DFT results

Formula	Symmetry	Case	observed	Functional	Remark	Result
W₃S₄Se₂	-	isolated sheet, in-plane ε_xx = ε_yy = +3%	-	PBEsol	doubtful	electron affinity 3.95 eV
La₄Ti₃O₁₂	R3̄	under biaxial strain of -2.25% in the (0001) plane	La4Ti3O12 (R-3): optical gap = 3.9 eV (at an unstated temperature, from a diffuse-reflectance Tauc plot, on a powder)	HSE06	-	theoretical smallest direct gap 4.665 eV
VWO₅	Pmn2₁	antiferromagnetic order between adjacent (001) planes	-	PBE	-	volume 13.2 Å³/atom
A15 Mo3Os	Pm-3n	-	-	optB86b-vdW	-	density of states within about 0.2 eV of the Fermi level 1.047 states/eV per atom
In₃GaTe₂Se₂	P3m1	-	-	PET-OMAD-S+D3(BJ) (machine-learned potential)	-	bulk modulus 34 GPa
Al₃PAs₂	I4̄m2	-	-	GFN1-xTB (tight binding)	-	volume 21.5 Å³/atom
Pb₂SSe	P4/mmm	-	-	WC	without LO-TO splitting	top optical phonon 113 cm-1
lithium indium oxide	I4₁/amd	under biaxial strain of -1.2% in the (001) plane	-	AM05	-	volume 11.2 Å³/atom